Calculations on LaBeB (lanthanum beryllium boride) [P$\bar{6}$m2, no. 187] with r2SCAN yield a V/N of 17 Å³/atom.
Calculations on CuGaGe$_2$P$_4$ [I$\bar{4}$, no. 82] with r2SCAN yield a V/N of 19 Å³/atom.
With r2SCAN, we obtain for NaI (sodium iodide) [Fm$\bar{3}$m, no. 225] a V/N of 34 Å³/atom. As measured, it has a volume of 33.90 Å³/atom (diffraction).
With HSE06, we obtain for KSnGeH [P3m1, no. 156] a V/N of 26 Å³/atom.
With r2SCAN+rVV10, we obtain for LaAuSb (lanthanum gold antimonide) [P$\bar{6}$m2, no. 187] a V/N of 27 Å³/atom. When LaAuSb (P63/mmc) is measured, the volume is 26.13 Å³/atom (295 K, diffraction).
With r2SCAN+rVV10, we obtain for NaCaP (sodium calcium phosphide) [P4/nmm, no. 129] a V/N of 23 Å³/atom.
With r2SCAN, we obtain for Li2MgGe [Fm-3m] a V/N of 16 Å³/atom.
With r2SCAN, we obtain for CaCuGa$_3$ intermetallic [I4mm, no. 107] a V/N of 18 Å³/atom.